DFT results

## Zn3Se2Te (space group I-4m2), +1% uniaxial strain along [100]
WC+SOC results
hole mass (harmonic mean over directions): 0.138 m_e

## AuAlSe2 (space group I-42d)
DFT-LDA results
remark: doubtful: the gap is so narrow that the bands may be inverted
hole mass (harmonic mean over directions): 0.106 m_e

## CaMgSi2P4 (space group I-4)
DFT-LDA results
hole mass (harmonic mean over directions): 0.461 m_e

## orthorhombic YCrO3, +1.6% uniaxial strain along [100]
r2SCAN+rVV10 results
remark: not the ground state
hole mass (harmonic mean over directions): 2.683 m_e
largest spin moment on one atom: 2.826 μB
experiment: unstrained YCrO3 (orthorhombic perovskite, Pnma): ordered moment 3 μB (for Cr, neutron diffraction)

## Zn2AlPN4 (space group I-4)
DFT (PBEsol) results
hole mass (harmonic mean over directions): 1.143 m_e
shear modulus (Hill average): 109.7 GPa
Young's modulus (Hill average): 278.0 GPa
elastic constant C11: 292.0 GPa
elastic constant C12: 142.3 GPa

## Rb2K2MgBi2 (space group R-3m)
SCAN results
hole mass (harmonic mean over directions): 1.349 m_e

## GeBr4 (space group I-42m), at 4.5 GPa
r2SCAN+D3(BJ)-ATM results
remark: doubtful
hole mass (harmonic mean over directions): 0.740 m_e

## ordered In0.125Ga0.875Se0.875S0.125 (space group P3m1)
r2SCAN+D3(BJ) results
hole mass (harmonic mean over directions): 0.336 m_e

## 3R-WS2 (space group R3m), +1.5% shear strain between [1-100] and [11-20]
r2SCAN+D3(BJ) results
hole mass (harmonic mean over directions): 0.640 m_e
energy relative to the unstrained cell: 1.255 meV/atom
shear stress: 1.486 GPa
experiment: WS2 (single layer, P63/mmc): hole mass 0.4 m_e (monolayer, film, 110 K, ARPES)

## In2AlPAs2 (space group P3m1), at 1.5 GPa
SCAN results
hole mass (harmonic mean over directions): 0.169 m_e

## C3H2F6O4S2 (space group P21), at 4 GPa
rVV10 results
remark: doubtful
hole mass (harmonic mean over directions): 6.702 m_e

## β-PbO (space group Pbcm), at 2 GPa
rev-vdW-DF2 results
hole mass (harmonic mean over directions): 1.805 m_e

## CaK2I4 (space group C2/m), on the lattice of CaTl2I4
DFT (PBEsol) results
hole mass (harmonic mean over directions): 1.232 m_e
shear modulus (Hill average): 7.07 GPa
Young's modulus (Hill average): 18.03 GPa
Poisson's ratio (Hill average): 0.275
longitudinal speed of sound in a polycrystal: 2.472 km/s

## β-AgGaO2, +0.5% biaxial strain in the (100) plane
TM results
remark: doubtful
hole mass (harmonic mean over directions): 4.644 m_e

## Cs2PbZn2S4 (space group C2/m), -0.8% biaxial strain in the (001) plane
r2SCAN meta-GGA results
hole mass (harmonic mean over directions): 1.164 m_e
median energy of the optical transitions: 5.713 eV
energy relative to the unstrained cell: 0.871 meV/atom
mean in-plane stress, positive in tension: -0.544 GPa

## Sr2LaTaO6 (space group R-3)
mBJ results
remark: doubtful
hole mass (harmonic mean over directions): 3.193 m_e

## ordered Sn0.5Ge0.5S0.5Te0.5 (space group Pm), +3% uniaxial strain along [010], other dimensions held
vdW-DF-C09 results
hole mass (harmonic mean over directions): 0.264 m_e

## Sr2NbN3 (space group C2/c)
DFT (PBEsol) results
hole mass (harmonic mean over directions): 1.684 m_e

## C10O10Tc2 (space group C2/c)
r2SCAN+rVV10 results
remark: doubtful
hole mass (harmonic mean over directions): 4.684 m_e

## C6H4ClNO2 (space group P-1)
DFT-LDA results
hole mass (harmonic mean over directions): 2.257 m_e

## C16H24I4CuN2 (space group C2)
N12 results
remark: doubtful: the gap is so narrow that the bands may be inverted
hole mass (harmonic mean over directions): 4.713 m_e

## C2N2 (space group Pbca), at 0.5 GPa
rev-vdW-DF2 results
hole mass (harmonic mean over directions): 2.994 m_e

## LaAlP2O6 (space group R-3m), at 10 GPa
r2SCAN+D4 results
remark: doubtful
hole mass (harmonic mean over directions): 2.796 m_e

## CH7N7O4 (space group Pc), +1.2% biaxial strain in the (001) plane
HSE06+D3(BJ) results
remark: doubtful
hole mass (harmonic mean over directions): 4.747 m_e

## GeH2I2 (space group C2/m)
MS0 results
remark: doubtful
hole mass (harmonic mean over directions): 1.261 m_e

## CsNaGeF6 (space group P312)
DFT (PBEsol) results
remark: doubtful
hole mass (harmonic mean over directions): 3.806 m_e

## CuGa2PS2 (space group I-4m2), +1.5% uniaxial strain along [001]
r2SCAN meta-GGA results
hole mass (harmonic mean over directions): 0.406 m_e
energy relative to the unstrained cell: 1.073 meV/atom
uniaxial stress, positive in tension: 1.191 GPa

## C2Cl4N3P (space group Cmcm), +1% biaxial strain in the (001) plane
rev-vdW-DF2 results
hole mass (harmonic mean over directions): 1.780 m_e
energy relative to the unstrained cell: 0.385 meV/atom
mean in-plane stress, positive in tension: 0.331 GPa

## ramsdellite TiO2 (space group Pnma), +1.5% uniaxial strain along [010]
r2SCAN meta-GGA results
hole mass (harmonic mean over directions): 1.728 m_e
energy relative to the unstrained cell: 2.744 meV/atom
uniaxial stress, positive in tension: 5.113 GPa
experiment: unstrained TiO2 (anatase, I41/amd): hole mass 0.8 m_e

## BeAs2 (space group P21/c), at 5 GPa
GAM results
hole mass (harmonic mean over directions): 0.313 m_e

## Mg6SnO8 (space group Fm-3m), +1.5% biaxial strain in the (001) plane
MS0 results
remark: doubtful
hole mass (harmonic mean over directions): 1.577 m_e

## C28H16N2 (space group C2/c), +1.2% shear strain between [010] and [001]
rVV10 results
hole mass (harmonic mean over directions): 4.102 m_e
energy relative to the unstrained cell: -0.014 meV/atom
shear stress: 0.023 GPa